Computed values

* tetragonal HfLiO6YZr (I-4, #82): SevenNet-l3i5 (machine-learned potential) (remark: without LO-TO splitting) highest optical phonon frequency at Γ 809 cm⁻¹
* Sc2InGa3N6 (Pm), +2% biaxial strain in the (001) plane, other dimensions held: DFT-PBEsol average nearest-neighbor distance ⟨d_NN⟩ 2.144 angstrom, shortest Ga nearest-neighbour distance 2.070 angstrom, longest Ga bond length in the first coordination shell 2.390 angstrom
* orthorhombic Nb3W3Zn4 (Amm2, #38), biaxial ε_∥ = -1.2%, (010) plane: DFT-PBE longest Nb bond length in the first coordination shell 3.002 angstrom, ε_⊥ (normal to the (010) plane) 0.955 %
* CoSnH3 (Cmcm), +3% uniaxial strain along [001]: DFT-PBE density of states within about 0.2 eV of the Fermi energy 0.402 states/eV per atom
* orthorhombic Ag3AuCu2Sn2 (Amm2, #38), biaxial ε_∥ = -1.5%, (001) plane: rSCAN density of states within about 0.2 eV of the Fermi energy 0.254 states/eV per atom, mean biaxial stress (tension positive) -1.467 GPa
* OsBC (P-6m2): DFT (LDA) density of states within about 0.2 eV of the Fermi energy 0.623 states/eV per atom, mean magnitude of the group velocity on the Fermi surface 5.589 10⁵ m/s
* orthorhombic Ag5PdSn2 (Pmm2, #25): DFT-PBE E_form -0.10 eV atom⁻¹
* orthorhombic MnS (Cmc2_1, #36), applied [100]–[010] shear of +4.5%: DFT-PBE magnetic moment 0.00 Bohr magnetons per atom
* tetragonal O10SbTaV2 (P4, #75), biaxial ε_∥ = +1.6%, (001) plane: PET-OMat-S+D3(BJ) (machine-learned potential) volume per atom 13.4 Å³/atom
* rhombohedral ordered Ga0.5Al0.5N (R-3m, #166): WC volume per atom 9.0 Å³/atom
* rhombohedral CdI4Pb (R-3m, #166): r2SCAN+rVV10 electron band mass 0.45 m_0
* fcc Ni: DFT (LDA) c11 355.2 GPa, c12 211.7 GPa, c44 157.7 GPa, Poisson's ratio (Voigt–Reuss–Hill average) 0.307, longitudinal sound velocity v_l (polycrystalline) 6.534 km s⁻¹, transverse sound velocity v_t of the polycrystalline aggregate 3.448 km s⁻¹; vs measured: C11 250.8 GPa (single crystal, 298 K), C12 154.9 GPa (single crystal, 300 K), C44 125 GPa (fcc), Poisson's ratio 0.32 (fcc, polycrystal), longitudinal speed of sound 5.8 km/s (isotropic material), transverse speed of sound 3080 m/s (fcc)
* thortveitite-type O7Si2Y2, biaxial ε_∥ = +1.5%, (001) plane: DFT-PBEsol volume per atom 13.1 Å³/atom; vs measured: unstrained O7Si2Y2 (C2/m): volume 12.92 Å³/atom (280 K, diffraction)
* ordered Mo0.25W0.75Se2, free-standing 2D crystal: DFT-r2SCAN unit cell dimension a 6.636 angstrom, average nearest-neighbor distance ⟨d_NN⟩ 2.534 angstrom, thickness d from the bottommost to the topmost atom 3.322 angstrom, shortest Se nearest-neighbour distance 2.533 angstrom, longest Se bond length in the first coordination shell 2.538 angstrom
* Zr4C3N (R-3m), +1.6% biaxial strain in the (10-10) plane: MACE-MPA-0 (machine-learned potential) strain energy E_s 11.33 meV atom⁻¹, mean biaxial stress (tension positive) 8.372 GPa
* trigonal CdH2O2 (P-3m1, #164), -1.5% axial strain along [0001] at fixed cross-section: DFT (LDA) (remark: without LO-TO splitting) highest optical phonon frequency at Γ 3545 cm⁻¹; vs measured: unstrained CdH2O2 (P-3m1): highest zone-centre phonon 3607 cm⁻¹ (powder, infrared absorption)
* trigonal ordered TiSnS3.5Se0.5 (P3m1, #156), -0.8% [1-100] uniaxial strain: PET-OMat-S+D3(BJ) (machine-learned potential) volume per atom 21.1 Å³/atom
* hexagonal Ag3AsCa3P2 (P-6, #174), -3% [1-100] uniaxial strain: DFT-r2SCAN calculated electronic band gap 0.00 eV
* trigonal Ge2O5Y2 (P-3m1, #164): GW (G₀W₀@PBE) calculated lowest direct band-gap energy E_dir 1.367 eV
* rhombohedral O3SnZn (R32, #155), biaxial ε_∥ = +2.4%, (0001) plane: GW (G₀W₀@PBE) calculated electronic band gap 2.08 eV; vs measured: unstrained O3SnZn (R-3): optical gap 3.7 eV (at an unstated temperature, by optical absorption)
* orthorhombic ordered Ba0.5Sr0.5Hf0.5Ti0.5O3 (Pmmm, #47), -1% [001] uniaxial strain: PBE+U calculated lowest direct band-gap energy E_dir 2.671 eV
* trigonal As2CGeTe5 (P3m1, #156): r2SCAN+rVV10 (remark: doubtful) density of states within about 0.2 eV of the Fermi energy 0.149 states/eV per atom
* LaGeGa (I-4m2), on the lattice of LaGeSi: DFT-PBE density of states within about 0.2 eV of the Fermi energy 0.409 states/eV per atom
* orthorhombic Mo3ReS8 (Imm2, #44), biaxial ε_∥ = +1%, (010) plane: PBE+D3(BJ) longest Mo bond length in the first coordination shell 2.443 angstrom, ε_⊥ (normal to the (010) plane) -0.468 %
* CsNiCl3 (P63/mmc), +2.4% uniaxial strain along [0001]: DFT-r2SCAN volume per atom 27.2 Å³/atom; vs measured: unstrained CsNiCl3 (P63/mmc): volume 25.93 Å³/atom (100 K, diffraction)
* cubic Cd2Pt (Fm-3m, #225): DFT-PBE c44 14.90 GPa, Poisson's ratio (Voigt–Reuss–Hill average) 0.413, longitudinal sound velocity v_l (polycrystalline) 3.123 km s⁻¹, transverse sound velocity v_t of the polycrystalline aggregate 1.200 km s⁻¹, Debye temperature Θ_D from the average sound velocity 143.5 K
* tetragonal ordered Hf0.25Zr0.75O2 (P-4m2, #115), +2.25% biaxial (100) strain at constant perpendicular cell length: PET-OMat-S (machine-learned potential) strain energy E_s 11.99 meV atom⁻¹, mean biaxial stress (tension positive) 6.830 GPa
* rhombohedral ordered Ga0.2Al0.8As (R3m, #160), +1.2% [0001] uniaxial strain: DFT-PBEsol volume per atom 23.0 Å³/atom
* rhombohedral Hg3S2Se (R3, #146): PET-MAD-S 1.6+D3(BJ) (machine-learned potential) minimum optical phonon frequency ω_min at the Γ point (imaginary modes negative) 18.45 cm⁻¹
* rhombohedral ordered AlP0.5As0.5 (R3m, #160): DFT (LDA) (remark: doubtful: it includes the strain energy of another functional's geometry) E_form -0.54 eV atom⁻¹
* AlPO4 (P63mc): DFT-PBE volume per atom 17.9 Å³/atom; vs measured: AlPO4 (P3221): volume 12.88 Å³/atom (298 K, diffraction)
* beta-CdP2: DFT-PBEsol density 4.223 g/cc, average nearest-neighbor distance ⟨d_NN⟩ 2.289 angstrom, unit cell dimension a 5.274 angstrom, unit cell dimension c 19.72 angstrom, average nearest-neighbor distance at the 4-coordinate Cd site 2.561 angstrom; vs measured: a = 5.29, c = 19.74 Å (tetragonal, ZnP2 type); CdP2 (α, Pna21): density 4.19 g/cm³ (single crystal, directly measured density)